First-principles data

| Formula | Symmetry | Case | Functional | Remark | Result | expt. |
|---|---|---|---|---|---|---|
| Cd1 S2 Zn1 | R3m | - | DFT-PBE | - | elastic stiffness constant C33 111.6 GPa; elastic stiffness constant C44 20.15 GPa; VRH Poisson's ratio 0.328; longitudinal sound velocity v_l (polycrystalline) 4.538 km/s; polycrystalline transverse sound velocity 2.297 km/s; Debye characteristic temperature from elastic data 269.5 K | - |
| BN (boron nitride) | P-6m2 | P-6m2 symmetry prior to optimization | DFT (LDA) | - | elastic stiffness constant C33 30.07 GPa; elastic stiffness constant C44 5.81 GPa; VRH Poisson's ratio 0.218 | BN (cubic, F-43m): Poisson's ratio 0.12 (polycrystal, 298 K) |
| Ba1 O6 Pb1 Zr2 | P4/mmm | - | DFT-PBEsol | - | elastic stiffness constant C33 324.8 GPa; elastic stiffness constant C44 70.41 GPa | - |
| Ga2 La1 O6 Y1 | P4/mmm | - | DFT-PBEsol | - | elastic stiffness constant C33 350.4 GPa; elastic stiffness constant C44 102.2 GPa; VRH Poisson's ratio 0.270; longitudinal sound velocity v_l (polycrystalline) 7.042 km/s; polycrystalline transverse sound velocity 3.952 km/s; Debye characteristic temperature from elastic data 585.1 K | - |
| As1 K1 Mg1 | P4/nmm | - | RPBE | - | elastic stiffness constant C33 30.63 GPa; elastic stiffness constant C44 13.23 GPa; VRH Poisson's ratio 0.207; longitudinal sound velocity v_l (polycrystalline) 4.141 km/s; polycrystalline transverse sound velocity 2.517 km/s; Debye characteristic temperature from elastic data 270.1 K | - |
| B4 zinc oxide | - | - | PBE+D3(BJ) | - | elastic stiffness constant C33 206.5 GPa; elastic stiffness constant C44 34.25 GPa | C33 209.5 GPa (wurtzite, 298 K), C44 42.5 GPa (at room temperature, on a single crystal) |
| Cu2CaSnSe4 | I-42m | - | DFT-PBEsol | - | elastic stiffness constant C33 55.51 GPa; elastic stiffness constant C44 9.19 GPa; VRH Poisson's ratio 0.419; longitudinal sound velocity v_l (polycrystalline) 3.694 km/s; polycrystalline transverse sound velocity 1.379 km/s; Debye characteristic temperature from elastic data 158.8 K | - |
| Ca1 Cd2 P2 | P-3m1 | - | DFT-PBE | - | elastic stiffness constant C33 89.59 GPa; elastic stiffness constant C44 31.56 GPa; VRH Poisson's ratio 0.247; longitudinal sound velocity v_l (polycrystalline) 4.658 km/s; polycrystalline transverse sound velocity 2.700 km/s; Debye characteristic temperature from elastic data 314.6 K | - |
| 4H-tin diselenide | P6_3mc | - | PBE+D3(BJ) | - | elastic stiffness constant C33 30.82 GPa; elastic stiffness constant C44 11.82 GPa | - |
| In2 La1 N3 | P-3m1 | using the LaSc2N3 cell parameters | DFT-PBEsol | - | elastic stiffness constant C33 357.8 GPa; elastic stiffness constant C44 73.12 GPa | - |
| Se (selenium) | P3_121 | - | DFT-PBE | doubtful: it relaxed to a cell whose proportions differ from the given one's by over 8% | elastic stiffness constant C33 72.54 GPa; elastic stiffness constant C44 14.57 GPa; VRH Poisson's ratio 0.197; longitudinal sound velocity v_l (polycrystalline) 2.147 km/s; polycrystalline transverse sound velocity 1.319 km/s; Debye characteristic temperature from elastic data 141.0 K | C33 74.1 GPa, C44 14.9 GPa (hexagonal, single crystal, 300 K), Poisson's ratio 0.27 (trigonal, isotropic value calculated from elastic data), longitudinal speed of sound 3350 m/s (293 K), Debye temperature 151.7 K (0 to 4.5 K, calorimetric); Se (amorphous): transverse speed of sound 0.96 km/s (290 K) |
| Cd2 Te3 Zn1 | P3m1 | - | DFT-PBE | - | elastic stiffness constant C33 68.55 GPa; elastic stiffness constant C44 13.38 GPa; VRH Poisson's ratio 0.320; polycrystalline transverse sound velocity 1.668 km/s; Debye characteristic temperature from elastic data 171.7 K | - |
| Br1 I1 Sn1 | P3m1 | - | rev-vdW-DF2 | - | elastic stiffness constant C33 19.30 GPa; elastic stiffness constant C44 7.31 GPa | - |
| ReSSe | P-6m2 | - | PBE+D3(BJ) | - | elastic stiffness constant C33 72.57 GPa; elastic stiffness constant C44 26.08 GPa | - |
| Mg1 Pb1 | R-3m | - | DFT-PBE | - | elastic stiffness constant C33 55.51 GPa; elastic stiffness constant C44 14.24 GPa; VRH Poisson's ratio 0.336; longitudinal sound velocity v_l (polycrystalline) 2.793 km/s; polycrystalline transverse sound velocity 1.389 km/s; Debye characteristic temperature from elastic data 154.8 K | - |
| Re1 S1 Te1 | P6_3mc | - | r2SCAN+D3(BJ)-ATM+SOC | - | elastic stiffness constant C33 48.92 GPa; elastic stiffness constant C44 14.84 GPa; VRH Poisson's ratio 0.270 | - |
| Se1 Te3 Ti2 | P3m1 | - | rev-vdW-DF2 | - | elastic stiffness constant C33 35.43 GPa; elastic stiffness constant C44 5.61 GPa; VRH Poisson's ratio 0.324 | - |
| PbAs2O6 | P-31m | - | r2SCAN+rVV10 | - | elastic stiffness constant C33 160.6 GPa; elastic stiffness constant C44 50.13 GPa; VRH Poisson's ratio 0.297; longitudinal sound velocity v_l (polycrystalline) 5.765 km/s; polycrystalline transverse sound velocity 3.099 km/s; Debye characteristic temperature from elastic data 442.7 K | - |
| AlSc4N5 | R-3m | - | DFT-PBE | - | elastic stiffness constant C33 445.8 GPa; elastic stiffness constant C44 138.0 GPa; VRH Poisson's ratio 0.212; longitudinal sound velocity v_l (polycrystalline) 9.743 km/s; polycrystalline transverse sound velocity 5.887 km/s; Debye characteristic temperature from elastic data 874.4 K | - |
| S1 Te1 Zn2 | P3m1 | - | DFT-PBEsol | - | elastic stiffness constant C33 122.4 GPa; elastic stiffness constant C44 21.64 GPa; VRH Poisson's ratio 0.305; longitudinal sound velocity v_l (polycrystalline) 4.318 km/s; polycrystalline transverse sound velocity 2.287 km/s; Debye characteristic temperature from elastic data 265.8 K | - |
| CaMg2Sb2 | P-3m1 | on the lattice of CaMg2Bi2 | DFT-r2SCAN | - | elastic stiffness constant C33 64.45 GPa; elastic stiffness constant C44 25.09 GPa; VRH Poisson's ratio 0.202; longitudinal sound velocity v_l (polycrystalline) 4.355 km/s; polycrystalline transverse sound velocity 2.663 km/s; Debye characteristic temperature from elastic data 281.5 K | unstrained CaMg2Sb2 (P-3m1): longitudinal speed of sound 4.33 km/s (polycrystal), transverse speed of sound 2.716 km/s (polycrystal) |
| Cu1 Nb1 O3 | R-3c | - | DFT-PBEsol | - | elastic stiffness constant C33 278.0 GPa; elastic stiffness constant C44 55.81 GPa; maximum zone-centre vibrational frequency of the computational cell 781.9 cm⁻¹; VRH Poisson's ratio 0.411; longitudinal sound velocity v_l (polycrystalline) 6.790 km/s; polycrystalline transverse sound velocity 2.638 km/s | - |
| As1 Mg1 Na1 | P4/nmm | - | DFT-PBEsol | - | elastic stiffness constant C33 66.22 GPa; elastic stiffness constant C44 16.00 GPa; VRH Poisson's ratio 0.250; longitudinal sound velocity v_l (polycrystalline) 4.627 km/s; polycrystalline transverse sound velocity 2.670 km/s; Debye characteristic temperature from elastic data 311.4 K | - |
| 9R lithium | R-3m | - | DFT-PBEsol | - | elastic stiffness constant C33 29.23 GPa; elastic stiffness constant C44 5.09 GPa; longitudinal sound velocity v_l (polycrystalline) 5.879 km/s | Li (Im-3m): longitudinal speed of sound 6030 m/s |